Computed values

Task: estimate the DFT (LDA) result for Hg2Mg2Se3Te [P-4m2] (remark: without LO-TO splitting).
Answer: highest-frequency Γ mode without LO–TO splitting 292 1/cm

Task: estimate the DFT (r2SCAN) result for AlBN2 [P-4m2, #115] (at 2.5 GPa).
Answer: (V − V_0)/V_0 -0.879 %

Q: What does r²SCAN+SOC give for Zr3Ga5 [Pmmm, #47]?
A: The formation energy per atom is -0.59 eV atom⁻¹.

As measured, MgF2 (P42/mnm) has a volume of 10.88 Å³/atom (diffraction).
Task: estimate the DFT-PBEsol result for magnesium fluoride [Fd-3m, #227].
Answer: volume per atom 26.8 Å^3/atom

Q: What does HLE17 give for CdSnS3 [R-3, #148]?
A: The calculated energy gap is 0.85 eV.

Experimentally, Bi2Te3 (R-3m) has a volume of 33.87 Å³/atom (diffraction).
Task: estimate the rVV10 result for tellurobismuthite (bismuth telluride).
Answer: volume per atom 36.1 Å^3/atom

Task: estimate the optB88-vdW result for HgGeCl6 [R-3, #148].
Answer: formation energy per atom -0.83 eV atom⁻¹

Task: estimate the DFT-PBEsol result for W2Cr3Mo [Amm2, #38].
Answer: electronic DOS in a window of about ±0.4 eV centered on the Fermi energy 0.720 states/eV per atom, G_H 127.1 GPa, Young's modulus (Voigt–Reuss–Hill average) 332.4 GPa, ω_max(Γ) of the simulation cell 321.3 1/cm, ΔH_mix relative to WCr2 (I4/mmm) and WMo2 (I4/mmm) 33.72 meV per atom and Poisson's ratio from the Hill-averaged bulk and shear moduli 0.308

In the lab, SbOCl (P21/c) shows a formation enthalpy of -374 kJ/mol (298.15 K).
Task: estimate the BLYP+D3 result for antimony oxychloride [P4/nmm, #129].
Answer: formation energy per atom -1.19 eV atom⁻¹

Q: What does AFQMC give for sodium azide [I4/mcm, #140]?
A: The cohesive energy is 3.934 eV atom⁻¹.

Q: What does PET-OMAD-S (machine-learned potential) give for Ca2GaSi3 [Pmm2, #25]?
A: The G_H is 30.55 GPa, the Young's modulus (Voigt–Reuss–Hill average) is 78.26 GPa, the Poisson's ratio from the Hill-averaged bulk and shear moduli is 0.281, the longitudinal sound velocity v_l (polycrystalline) is 5.604 km/s, the speed of sound (shear waves, polycrystal) is 3.095 km/s and the Debye temperature derived from elastic moduli is 376.3 K.

Task: estimate the DFT (r2SCAN) result for TaCuZn2 [P4mm].
Answer: intrinsic resistivity at 300 K 11.4 μΩ·cm

Q: What does DFT (r2SCAN) give for Zr2WMo [P4mm]?
A: The phonon-limited in-plane resistivity ρ_ab at 300 K is 24.42 μΩ·cm, the phonon-limited electrical resistivity ρ_c at 300 K is 39.42 μΩ·cm, the total EPC strength λ is 0.645 and the 300 K electron mean free path is 3.917 nm.

Experiment gives FeSi (cubic B20, P213) a highest zone-centre phonon of 436 cm⁻¹ (Raman scattering).
Q: What does DFT (r2SCAN) give for FeSi [Pm-3m] (remark: without LO-TO splitting)?
A: The highest-frequency Γ mode without LO–TO splitting is 338 1/cm.

Task: estimate the PET-OMAD-S (machine-learned potential) result for ordered Si0.5Ge0.5 [Fmmm, #69] ((001) plane strained biaxially by -1%).
Answer: volume per atom 22.2 Å^3/atom

Experimentally, unstrained SrHfO3 (orthorhombic perovskite, Pnma) has a density of 7.6 g/cm³.
Q: What does DFT (r2SCAN) give for strontium hafnate [Cmcm, #63] ((010) plane strained biaxially by -1.5%)?
A: The length of lattice vector a is 8.008 Å, the lattice parameter b is 8.331 Å, the c lattice constant is 8.061 Å, the ρ_calc is 7.760 g/cm³, the nearest-neighbor distance averaged over all atoms is 2.170 Å and the shortest Hf nearest-neighbour distance is 2.057 Å.